{"formula": "NaReO4", "sg": "I41/a", "xc": "r2SCAN+rVV10", "average volume per atom [Å³ per atom]": 13.3}
{"formula": "cubic Ir3Ga3Ge4", "sg": "Im-3m", "xc": "r2SCAN", "average volume per atom [Å³ per atom]": 16.6}
{"formula": "orthorhombic CsPbBi", "sg": "C222_1", "xc": "r2SCANh", "average volume per atom [Å³ per atom]": 44.4}
{"formula": "orthorhombic Cs6Ni3Sb2P4", "sg": "Cmcm", "xc": "r2SCAN", "average volume per atom [Å³ per atom]": 33.0}
{"formula": "rhombohedral ZnThF6", "sg": "R-3m", "xc": "r2SCAN", "average volume per atom [Å³ per atom]": 11.8}
{"formula": "monoclinic Ti2WC3", "sg": "C2/m", "xc": "r2SCAN", "average volume per atom [Å³ per atom]": 10.1}
{"formula": "triclinic Bi2MnFeO6", "sg": "P1", "xc": "HSE06", "average volume per atom [Å³ per atom]": 12.7}
{"formula": "tetragonal CuZn2GaS4", "sg": "I-42m", "lab value": "volume = 19.03 Å³/atom (299 K, diffraction)", "xc": "r2SCAN", "average volume per atom [Å³ per atom]": 19.1}
{"formula": "orthorhombic FeCo2Ni3", "sg": "Cmmm", "xc": "r2SCAN", "average volume per atom [Å³ per atom]": 10.8}
{"formula": "trigonal ScBeAsS", "sg": "P3m1", "xc": "r2SCAN+rVV10", "average volume per atom [Å³ per atom]": 17.9}
{"formula": "Ga3N2O2F11", "sg": "P21/c", "xc": "r2SCAN+rVV10", "average volume per atom [Å³ per atom]": 12.1}
{"formula": "BaHfSe3", "sg": "Pbca", "xc": "r2SCAN+rVV10", "average volume per atom [Å³ per atom]": 28.3}
{"formula": "trigonal SrMg2Sb2", "sg": "P-3m1", "lab value": "volume = 29.96 Å³/atom (diffraction)", "xc": "r2SCAN", "average volume per atom [Å³ per atom]": 30.4}
{"formula": "tetragonal Mg2Si", "sg": "P4_2/mnm", "lab value": "Mg2Si (Fm-3m): volume = 21.22 Å³/atom (diffraction)", "xc": "r2SCAN", "average volume per atom [Å³ per atom]": 24.5}
{"formula": "rhombohedral Ga7GeAs3S4", "sg": "R3m", "xc": "r2SCAN+rVV10", "average volume per atom [Å³ per atom]": 22.4}
{"formula": "orpiment (As2S3)", "lab value": "volume = 23.38 Å³/atom (diffraction)", "xc": "r2SCAN+rVV10", "average volume per atom [Å³ per atom]": 23.8}
{"formula": "rhombohedral LaTh3C2N2", "sg": "R-3m", "xc": "r2SCAN", "average volume per atom [Å³ per atom]": 18.7}
{"formula": "hexagonal KMoAs", "sg": "P6_3/m", "xc": "r2SCAN", "average volume per atom [Å³ per atom]": 28.0}
{"formula": "tetragonal Ga4GeN5", "sg": "I-4", "xc": "r2SCAN+rVV10", "average volume per atom [Å³ per atom]": 11.6}
{"formula": "La2FeRhO6", "sg": "P21/c", "xc": "r2SCAN", "average volume per atom [Å³ per atom]": 12.3}
{"formula": "triclinic Cs2MgTiMo4O16", "sg": "P-1", "xc": "r2SCAN", "average volume per atom [Å³ per atom]": 18.8}
{"formula": "orthorhombic MnGe2O5", "sg": "Pnma", "xc": "HSE06", "average volume per atom [Å³ per atom]": 13.0}
{"formula": "orthorhombic PdPb", "sg": "Pnma", "xc": "r2SCAN", "average volume per atom [Å³ per atom]": 21.3}
{"formula": "orthorhombic La3MnO7", "sg": "Cmcm", "xc": "r2SCAN", "average volume per atom [Å³ per atom]": 13.9}
{"formula": "tetragonal Al2BiP", "sg": "I-42d", "xc": "HSE06+D3", "average volume per atom [Å³ per atom]": 24.4}
{"formula": "tetragonal HfSn2O4", "sg": "P4_2/mbc", "xc": "r2SCAN", "average volume per atom [Å³ per atom]": 17.2}
{"formula": "Gd5Sc3O12", "sg": "I212121", "xc": "r2SCAN", "average volume per atom [Å³ per atom]": 14.2}
{"formula": "rhombohedral MgBe2AlN3", "sg": "R3m", "xc": "HSE06", "average volume per atom [Å³ per atom]": 7.8}
{"formula": "rhombohedral Si3BC3N", "sg": "R3m", "xc": "PBEsol", "average volume per atom [Å³ per atom]": 9.5}
{"formula": "monoclinic Ca2Ga2TeO8", "sg": "C2/m", "xc": "r2SCAN", "average volume per atom [Å³ per atom]": 12.6}
{"formula": "hexagonal ordered Sc1.5Al0.5N", "sg": "P6_3/mmc", "xc": "r2SCAN", "average volume per atom [Å³ per atom]": 14.5}
{"formula": "orthorhombic MgBeSe2", "sg": "Pna2_1", "xc": "r2SCAN+rVV10", "average volume per atom [Å³ per atom]": 21.2}